First-principles data

Ta2FeOsAl2 (space group P4/mmm, tetragonal), (1 0 2) facet by r²SCAN => surface energy 2.24 J/m2
FeAlCrO4 (space group P4122, tetragonal) by r²SCAN => bulk modulus 214 GPa
Co3Rh8Ge4 (space group P4/mmm, tetragonal) by r²SCAN => bulk modulus 216 GPa
NaOH·H2O (space group Pbca, orthorhombic) by r²SCAN+rVV10 => bulk modulus 30 GPa
3R-GaSe by HSE => calculated band gap 1.61 eV [measured: band gap 2.01 eV (295 K, photoluminescence peak)]
Rb3Sc8S12 (space group C2/m, monoclinic) by r²SCAN+rVV10 => shear modulus 45 GPa, Young's modulus 111 GPa
InAlO3 (space group R3c, rhombohedral) by HSE => least vertical distance from the electrons' band to the next, near its edge, in HSE06, up to 5 eV 2.24 eV
VNiB3 (space group Cmcm, orthorhombic) by r²SCAN (remark: the magnetic order is undecided) => largest atomic moment 0.17 μB, magnetisation 0.00 T, size of the spin polarisation at Fermi level 0.00 %, lead of parallel spins over the best other order -1 meV per magnetic atom
ordered Sc0.75Al0.25N (space group R-3m, rhombohedral) by HSE => magnetic moment 0.00 μB/atom
VNi4Cu2Pb (space group I-4m2, tetragonal) by r²SCAN => bulk modulus 99 GPa
KMo4S8 (space group P-1, triclinic), (0 0 1) facet, slab: large by RPBE => adsorption energy of H by RPBE 0.12 eV, adsorption energy of OH by RPBE 1.27 eV, adsorption energy of H less that of OH by RPBE -1.15 eV
delafossite CuFeO2 by r²SCANh => calculated band gap 1.57 eV [measured: band gap 1.5 eV (delafossite)]
AgNi2AlO6 (space group C2/m, monoclinic), (0 0 1) facet, without spin polarization by r²SCAN (remark: may be polar) => surface energy 0.99 J/m2
HgCdSeS (space group R3m, rhombohedral) by r²SCAN+rVV10 => density 6.53 g/cm³, energy above competing phases 37 meV/atom, cohesive energy 2.45 eV/atom
Mg8Cd3InTe12 (space group P1, triclinic) by HSEsol => formation energy -0.80 eV/atom
Mg2Ni3Ga (space group R-3m, rhombohedral), (01-12) facet, without spin polarization by r²SCAN => surface energy 1.70 J/m2